First-principles data

[HSE12] CsKCdSn in Amm2, #38: calculated widest band gap in the vicinity of the Fermi level = 0.613 eV, calculated energy gap between occupied and unoccupied states = 0.613 eV
[TASK] Si₄CGe₃ in C2, #5, neutral interstitial C, supercell of 64 atoms: calculated widest band gap in the vicinity of the Fermi level = 0.467 eV, calculated energy gap between occupied and unoccupied states = 0.467 eV
[HSE] MgIn₂Se₄ (magnesium indium selenide) in P4̄2m, #111, As substitutional on Se, 1 of 16 replaced: calculated widest band gap in the vicinity of the Fermi level = 1.645 eV, calculated energy gap between occupied and unoccupied states = 1.645 eV, net μ_spin per cell = 1 μ_B, largest local spin magnetic moment μ_spin = 0.505 μ_B
[DD-RSH-CAM] mullite-type Bi₂Al₄O₉, Ru substitutional on Bi, 1 of 4 replaced: calculated widest band gap in the vicinity of the Fermi level = 4.303 eV, calculated energy gap between occupied and unoccupied states = 4.303 eV, net μ_spin per cell = 1 μ_B, largest local spin magnetic moment μ_spin = 0.895 μ_B
[DD-r2SCANH] WSSe in Pnma, #62: calculated widest band gap in the vicinity of the Fermi level = 1.552 eV, calculated energy gap between occupied and unoccupied states = 1.552 eV [expt.: WSSe (P3m1): optical gap 1.84 eV (film, 1 layer, photoluminescence band centre)]
[HSE] In4AlPSb4 in Cm: calculated widest band gap in the vicinity of the Fermi level = 0.625 eV, calculated energy gap between occupied and unoccupied states = 0.625 eV
[HISS] Ba2LaRuO6 in R-3, In substituting for Ru, 1 in 4 (remark: not the ground state; doubtful: the moment doesn't fit the electron count, so bands are partly filled on this k-mesh): calculated widest band gap in the vicinity of the Fermi level = 1.719 eV, calculated energy gap between occupied and unoccupied states = 0.000 eV, net μ_spin per cell = 9.805 μ_B, largest local spin magnetic moment μ_spin = 1.902 μ_B
[HSE] Cd₂Zn₂SSe₃ in R3m, #160: calculated widest band gap in the vicinity of the Fermi level = 1.616 eV, calculated energy gap between occupied and unoccupied states = 1.616 eV
[evGW0@r2SCAN] Rb₂NaLiTe₂ in P4̄m2, #115, Sb substitutional on Te, 1 of 8 replaced (remark: doubtful): calculated widest band gap in the vicinity of the Fermi level = 1.624 eV
[GGA-PBEsol] K4OBr2 in I4/mmm: calculated widest band gap in the vicinity of the Fermi level = 1.003 eV, calculated energy gap between occupied and unoccupied states = 1.003 eV
[HSE] MgNbOsGa in F-43m, neutral Mg-on-Ga antisite, 32-atom cell: calculated widest band gap in the vicinity of the Fermi level = 0.759 eV, calculated energy gap between occupied and unoccupied states = 0.000 eV
[DD-r2SCANH] tetragonal hafnium oxide: calculated widest band gap in the vicinity of the Fermi level = 7.068 eV, calculated energy gap between occupied and unoccupied states = 7.068 eV [expt.: HfO2 (amorphous): band gap 5.7 eV (electron energy loss spectroscopy)]
[HSE] UI2O8 in P21/c: calculated widest band gap in the vicinity of the Fermi level = 4.038 eV, calculated energy gap between occupied and unoccupied states = 4.038 eV
[SOGGA11-X] Zr₂TiNi₄Sb₄ in I4̄2m, #121, Bi substitutional on Sb (site 1 of 2), 1 of 12 replaced: calculated widest band gap in the vicinity of the Fermi level = 1.789 eV, calculated energy gap between occupied and unoccupied states = 1.789 eV
[r2SCAN+rVV10] K₂CoS₂ in Ibam, #72, Sr substitutional on K, 1 of 12 replaced (remark: not the ground state): calculated widest band gap in the vicinity of the Fermi level = 0.478 eV, calculated energy gap between occupied and unoccupied states = 0.478 eV
[CAM-B3LYP] SrMnF₅ in C2/c, #15, Cd substitutional on Mn, 1 of 4 replaced (remark: not the ground state; doubtful): calculated widest band gap in the vicinity of the Fermi level = 6.478 eV